DFT results

Q: What does HSE06 give for monoclinic cesium rubidium lithium phosphide Cs3RbLi2P2 [Pm, monoclinic] (-3% [100] uniaxial strain)?
A: The calculated Eg^dir is 1.623 eV.

Task: estimate the HSE06 result for tetragonal Mg2SnSiN4 [I-42m, tetragonal] (under 8 GPa pressure).
Answer: calculated Eg^dir 3.510 eV

Q: What does r²SCAN50 give for InAl2BN4 [P-42m] (at 5 GPa)?
A: The calculated Eg^dir is 6.402 eV.

Q: What does HSE06 give for TaNO [C2/m]?
A: The calculated Eg^dir is 3.659 eV.
In experiments on it, the smallest direct gap is 2.59 eV (powder, optical).

Q: What does HSE06 give for monoclinic silver strontium bromide AgSr2Br5 [C2/c, monoclinic]?
A: The calculated Eg^dir is 3.567 eV.

Q: What does vdW-DF3-opt1 give for CsBeAs [P63/mmc]?
A: The calculated Eg^dir is 0.681 eV.

Task: estimate the HSEsol result for hexagonal ZnTe [P6_3mc, hexagonal] ((10-10)-plane biaxial strain: +1.5%, cell clamped out of plane).
Answer: calculated Eg^dir 1.919 eV
Measurements on ZnTe (P63mc) find a band gap of 2.3 eV (nanostructure, micro-photoluminescence of single nanowires at room temperature).

Q: What does PBEsol0 give for monoclinic ordered SiS0.5Se1.5 [C2, monoclinic] (lattice fixed to that of Ge2SSe3)?
A: The calculated Eg^dir is 4.056 eV.

Q: What does LC-ωPBE give for tetragonal magnesium gallium tin nitride MgGa2SnN4 [I-42m, tetragonal]?
A: The calculated Eg^dir is 7.561 eV.

Q: What does HSE06 give for tetragonal ordered MgS0.2Se0.8 [I4/mmm, tetragonal] ((001)-plane biaxial strain: -1.5%)?
A: The calculated Eg^dir is 3.171 eV.

Q: What does HSE06 give for thortveitite-type Sc2Si2O7 (under 6 GPa pressure)?
A: The calculated Eg^dir is 6.759 eV.

Task: estimate the HSE06 result for YVO4 [I41/amd] (-1.5% biaxial strain in the (001) plane).
Answer: calculated Eg^dir 4.477 eV
When unstrained YVO4 (zircon, I41/amd) is measured, the band gap is 3.8 eV (single crystal, optical absorption and reflectance).

Task: estimate the HSE06 result for tetragonal K2BeGeTe4 [I-4, tetragonal] ((001)-plane biaxial strain: +1%).
Answer: calculated Eg^dir 2.076 eV

Task: estimate the M06-SX result for Na2Al2S3Se [C2].
Answer: calculated Eg^dir 4.672 eV

Q: What does HSE06 give for herzenbergite (SnS) ((100)-plane biaxial strain: +2%) (remark: doubtful: the result may owe much to the strain of another method's geometry)?
A: The calculated Eg^dir is 1.782 eV.
Measurements on unstrained SnS (orthorhombic alpha, Pnma) find a smallest direct gap of 1.5 eV.

Q: What does DD-RSH-CAM give for monoclinic cadmium zinc telluride CdZn2Te3 [Cc, monoclinic] ((001)-plane biaxial strain: -1.5%)?
A: The calculated Eg^dir is 2.305 eV.

Task: estimate the HSEsol+SOC result for rhombohedral InSbGeTe4 [R3m, rhombohedral] ((0001)-plane biaxial strain: +2%).
Answer: calculated Eg^dir 0.414 eV

Task: estimate the HSE06 result for monoclinic ordered SrBr0.75Cl1.25 [Pm, monoclinic] ([100]–[010] shear strain: +1.8%).
Answer: calculated Eg^dir 6.174 eV

Task: estimate the M05 result for rock-salt SrO (-0.8% [111] uniaxial strain).
Answer: calculated Eg^dir 6.150 eV
Experiment gives unstrained SrO (NaCl type, Fm-3m) a smallest direct gap of 5.79 eV (single crystal, 2 K, direct gap at X point).

Q: What does HISS give for HfWO5 [Amm2]?
A: The calculated Eg^dir is 2.076 eV.

Task: estimate the CAM-B3LYP result for LaSeF [R-3m].
Answer: calculated Eg^dir 6.338 eV
In experiments on LaSeF (P4/nmm), the band gap is 2.3 eV (powder, diffuse reflectance).

Task: estimate the MS1 result for rhombohedral ordered Mg0.25Cd0.75S [R3m, rhombohedral].
Answer: calculated Eg^dir 1.904 eV

Task: estimate the LDA result for rhombohedral KNbO3 [R3m].
Answer: calculated Eg^dir 2.709 eV

Q: What does SCAN0 give for trigonal indium gallium aluminum arsenide InGaAlAs3 [P3m1, trigonal] (+3% [0001] uniaxial strain)?
A: The calculated Eg^dir is 1.598 eV.

Task: estimate the LDA result for wurtzite MgSe ((0001)-plane biaxial strain: +2%).
Answer: calculated Eg^dir 2.096 eV
As measured, unstrained MgSe (zinc blende, F-43m) has a band gap of 4.05 eV (300 K).

Task: estimate the vdW-DF-cx+U+SOC result for CaLa2ZrO6 [R-3].
Answer: calculated Eg^dir 4.277 eV

Q: What does HSE06 give for tetragonal AgCuZnSiSe4 [I-4, tetragonal] ((100)-plane biaxial strain: +1%)?
A: The calculated Eg^dir is 1.412 eV, the strain-induced change in total energy is 0.985 meV atom⁻¹ and the average in-plane normal stress (+ tensile, − compressive) is 0.677 GPa.

Task: estimate the rVV10 result for HP1-SiS2 [P21/c].
Answer: calculated Eg^dir 3.077 eV

Task: estimate the LDA result for GaAlS2Se [Cm] (+1% biaxial strain in the (100) plane).
Answer: calculated Eg^dir 1.754 eV

Q: What does B3LYP give for orthorhombic TeO2 [Pmc2_1, orthorhombic]?
A: The calculated Eg^dir is 5.107 eV.
When TeO2 (alpha-TeO2 (paratellurite), P41212) is measured, the smallest direct gap is 3.79 eV (powder, diffuse reflectance spectroscopy).

Task: estimate the GLLB-SC result for trigonal TiGe3C4 [P3m1, trigonal].
Answer: calculated Eg^dir 2.356 eV

Q: What does PBEsol give for Si [C2/m] (-1% uniaxial strain along [100]) (remark: doubtful: the gap is so narrow that the bands may be crossed or inverted)?
A: The calculated Eg^dir is 0.366 eV.
In experiments on unstrained Si (Fd-3m), the smallest direct gap is 3.3 eV (approximate direct optical transition threshold).